DFT results

PBEsol predicts that the (110) surface of zinc-blende SiGe (F-43m) (5.9 Å film, hydrogen-capped) has an electron affinity of 3.23 eV. In experiments on the (10-10) surface of GaN (P63mc), the electron affinity is 4.06 eV ((10-10) face, scanning tunnelling spectroscopy in vacuum). PBE predicts that GaN(10-10) (t_film = 5.5 Å) has an electron affinity of 3.79 eV. r2SCAN gives 2H-SiC(11-20) (4.6 Å thick hydrogen-passivated film) an electron affinity of 1.58 eV. LDA gives the (100) surface of Sr2MgWO6 (I4/m) (11.0 Å film) an electron affinity of 3.90 eV. PBE+D3(BJ) predicts that an ultrathin sheet of BiSbI6 (R3, No. 146) (layer count 2) has an electron affinity of 3.93 eV. LDA gives an ultrathin sheet of SnGeSe2 (P21/m, No. 11) (layer count 2) an electron affinity of 4.53 eV. vdW-DF-cx gives SnGeO4(100) (Cmmm, No. 65) (t_film = 9.8 Å) an electron affinity of 7.23 eV. HSE06@PBE predicts that a sheet of CdH2O2 (P-3m1) (2 layers) has an electron affinity of 1.98 eV. PBEsol+D3(BJ) predicts that an ultrathin sheet of Al2TeSe (R3m, No. 160) (1-layer-thick film) (remark: doubtful) has an electron affinity of 3.88 eV. rev-vdW-DF2 predicts that an ultrathin sheet of Ge2SSe (P21/m, No. 11) (layer count 3) has an electron affinity of 3.77 eV. PBEsol predicts that a slab model of the (001) surface of SrO (≈13 Å thick, Sr → Cd substitution at the outermost Sr sites) has an electron affinity of 5.24 eV. BLYP+D3(BJ) gives a sheet of InGaSe2 (R3m) (4 layers) (remark: doubtful) an electron affinity of 4.82 eV.